First-principles data

r²SCAN gives YZnGa [P6$_3$/mmc] an E$_f$ of -0.66 eV/atom. vdW-DF-cx gives SnBrF [Pnma] an E$_f$ of -1.54 eV/atom. r2SCAN+rVV10 gives RbCuCl2 [C2/c] an E$_f$ of -1.46 eV/atom. r2SCAN+U predicts that Sr$_2$CuFeO$_5$ [P4/mmm] has an E$_f$ of -2.16 eV/atom. r2SCAN+rVV10 predicts that B$_2$P$_3$ [Pm] has an E$_f$ of -0.37 eV/atom. HSEsol predicts that YHS [P6$_3$/mmc] has an E$_f$ of -1.79 eV/atom. r2SCAN+rVV10 predicts that caesium lead chloride [I4/mcm] has an E$_f$ of -1.82 eV/atom. r2SCAN+rVV10 predicts that FeTiN$_2$ [R$\bar{3}$m] (ISPIN = 1) has an E$_f$ of -0.98 eV/atom. r²SCAN gives LiBaInAs2 [I-4m2] an E$_f$ of -0.97 eV/atom. GGA-PBE predicts that PrAuGe [P6$_3$mc] has an E$_f$ of -0.83 eV/atom. r²SCAN gives Na$_2$TlGa [F$\bar{4}$3m] an E$_f$ of -0.12 eV/atom. r²SCAN predicts that Na$_2$PdTe [Cmcm] has an E$_f$ of -0.75 eV/atom. HSE gives LiZn(CO$_3$)(OH) [Pmn2$_1$] an E$_f$ of -1.63 eV/atom. r2SCAN+U gives Mo$_3$O(P$_2$O$_7$)$_2$ [Pmmn] an E$_f$ of -2.23 eV/atom. r2SCAN+U predicts that Nd$_2$CoPtO$_6$ [P2$_1$/c] has an E$_f$ of -2.44 eV/atom. r²SCAN predicts that LaPt$_2$Tl [P6$_3$/mmc] has an E$_f$ of -0.81 eV/atom. r2SCAN+rVV10 predicts that KTlRuCl$_4$ [I4mm] has an E$_f$ of -1.20 eV/atom. r2SCAN+rVV10 predicts that Sr$_3$Ge$_2$O$_4$Se$_3$ [R3m] has an E$_f$ of -2.16 eV/atom. GGA-PBE predicts that rubidium hexafluoroscandate [Fm$\bar{3}$m] has an E$_f$ of -3.26 eV/atom. r²SCAN predicts that CaY$_2$ZrO$_6$ [P2$_1$] has an E$_f$ of -3.69 eV/atom. r2SCAN+rVV10 gives tantalum(V) fluoride [I4/mmm] an E$_f$ of -3.38 eV/atom. When TaF5 (C2/m) is measured, the formation enthalpy is -1903 kJ/mol (at 298 K). r²SCAN predicts that BaSi2S5 [Fd-3m] has an E$_f$ of -1.28 eV/atom. r²SCAN gives Cu$_3$Fe(CN)$_4$ [Cm] an E$_f$ of 0.41 eV/atom. r2SCAN+U gives diiron trioxide [Pnma] an E$_f$ of -1.52 eV/atom. In the lab, Fe2O3 (trigonal, R-3c) shows a formation enthalpy of -822.2 kJ/mol (293 K).